DFT results

MS2 predicts that AlB2-type scandium diboride (P6/mmm) has a second-order elastic constant C33 of 391 GPa, a second-order elastic constant C44 of 195 GPa and a second-order elastic constant C66 of 244 GPa.
AM05 predicts that alpha-Ce3Al has a unit-cell edge length a of 6.559 Å and a c-axis lattice parameter of 5.272 Å. Experiment gives it a = 7.043, c = 5.451 Å (diffraction).
r2SCANh predicts that rock-salt calcium selenide (Fm-3m) (remark: without LO-TO splitting) has a maximum zone-center phonon frequency (no LO-TO splitting) of 181 cm⁻¹. In the lab, it shows a highest zone-centre phonon of 168 cm⁻¹ (single crystal, infrared reflection).
revPBE+D3 predicts that francisite (BiCu3O2(SeO3)2Cl) has a V/N of 14.9 Å³ per atom. Measurements on it find a volume of 14.73 Å³/atom (diffraction).
revPBE+D3 predicts that V2GeC (P63/mmc) has a formation energy from the elements of -0.56 eV per atom.
BEEF-vdW predicts that K3CdB5O10 (P2_1/c) has a V/N of 14.8 Å³ per atom. In experiments on it, the volume is 13.75 Å³/atom (296 K, diffraction).
B3LYP gives L12 ZrRh3 (Pm-3m) a second-order elastic constant C33 of 331 GPa, a second-order elastic constant C44 of 136 GPa and a second-order elastic constant C66 of 136 GPa.
r²SCAN gives InSb2S4Cl (C2/m) a formation energy from the elements of -0.59 eV per atom.
BLYP predicts that α-copper indium diselenide has a bulk modulus of 44 GPa. In experiments on CuInSe2 (I-42d), the bulk modulus is 75 GPa.
vdW-DF-cx gives hcp erbium (remark: 4f moments left out) a net spin moment of 0.00 μB/atom. Experimentally, it has a saturation moment per atom of 9.1 μB (0 K).
revTPSS predicts that α-Al2O3 (R-3c) has a V/N of 8.6 Å³ per atom. Experiment gives it a volume of 8.50 Å³/atom (diffraction).
r²SCAN gives zinc phosphorus trisulfide (Zn2P2S6) (C2/m) a theoretical lowest direct bandgap of 2.91 eV.
diffusion Monte Carlo predicts that rock-salt magnesium sulfide (Fm-3m) (on the r2SCAN structure) has a cohesive energy of 3.93 eV per atom. Experimentally, MgS (Fm-3m) has a cohesive energy of 4.04 eV per atom (with the zero-point energy taken out).
RPBE predicts that face-centered cubic nickel has a bulk modulus of 180 GPa. As measured, it has a bulk modulus of 186 GPa.
rVV10 gives cubic indium oxide a formation energy from the elements of -1.73 eV per atom. In the lab, it shows a formation enthalpy of -926 kJ/mol (C-M2O3 type, 298 K).
vdW-DF3-opt2 predicts that CsCl-type thallium bromide (Pm-3m) has a bulk modulus of 26 GPa. When TlBr (Pm-3m) is measured, the bulk modulus is 22.5 GPa (298 K, adiabatic).
optB86b-vdW predicts that GaBr3 (P21/c) has a formation energy from the elements of -0.78 eV per atom. Measurements on GaBr3 (phase not stated) find a formation enthalpy of -386.6 kJ/mol (298 K).
vdW-DF3-opt2 gives B2 cobalt aluminide a unit-cell edge length a of 2.834 Å. In experiments on it, a = 2.862 Å (CsCl type).
PBE+D3 predicts that MnPd (Pm-3m) has a spin moment per Mn atom of 3.70 μ_B. In the lab, MnPd (CuAuI type, P4/mmm) shows an ordered moment of 4.4 μB (for Mn, 298 K, neutron diffraction).
BLYP predicts that MgAgAs-type ErPdSb has a unit-cell edge length a of 6.679 Å. When it is measured, a = 6.472 Å (single crystal, single-crystal X-ray diffraction).
BLYP gives EuIrGe3 (I4mm) a V/N of 21.5 Å³ per atom.
B3LYP predicts that tetragonal WSi2 (I4/mmm) has a unit-cell edge length a of 3.249 Å and a c-axis lattice parameter of 7.862 Å. As measured, it has a = 3.211 Å (tetragonal).
AM05 predicts that pyrite-type silicon diarsenide (Pa-3) has a theoretical energy gap of 0.00 eV.
PBE gives monoclinic perovskite bismuth manganite (C2/c) (remark: the same as without the splitting, since it is a metal in PBE) a highest Γ-point phonon frequency including LO-TO splitting of 506 cm⁻¹.
SCAN gives NbIr (P4/mmm) a second-order elastic constant C33 of 508 GPa, a second-order elastic constant C44 of 138 GPa and a second-order elastic constant C66 of 54.5 GPa.
r2SCAN0 predicts that RbSn2Br5 (I4/mcm) (on the r2SCAN+rVV10 structure) has a theoretical energy gap of 3.91 eV. In the lab, RbSn2Br5 (I4/mcm) shows an optical gap of 3.08 eV (powder, 295 K, diffuse reflectance).
LAK, Reuss's bound, as under hydrostatic pressure gives Ca2N (R-3m) a bulk modulus of 35 GPa. As measured, it has a bulk modulus of 45 GPa (synchrotron powder XRD in a diamond-anvil cell at room temperature).
rev-vdW-DF2 predicts that Zr5Pb3 (P6_3/mcm) has a formation energy from the elements of -0.28 eV per atom. As measured, Zr5Pb3 (P63/mcm) has a formation enthalpy of -404.8 kJ/mol, or -0.5244 eV/atom (high-temperature direct synthesis calorimetry).
optB88-vdW gives YbFe2O4 (R-3m) a spin moment per Yb atom of 0.49 μ_B, a spin moment per Fe atom of 3.30 μ_B and a spin moment per O atom of 0.17 μ_B.
HSEsol gives Zn2In2S5 (R3m) a formation energy from the elements of -0.74 eV per atom.
r2SCAN+D4 predicts that Ba3V2O8 (R-3m) has a formation energy from the elements of -3.19 eV per atom.
HSE06+D3 predicts that cesium iodate (CsIO3) (R3m) has a unit-cell edge length a of 6.541 Å and a c-axis lattice parameter of 7.971 Å. Measurements on CsIO3 (R3m) find a = 6.605 Å.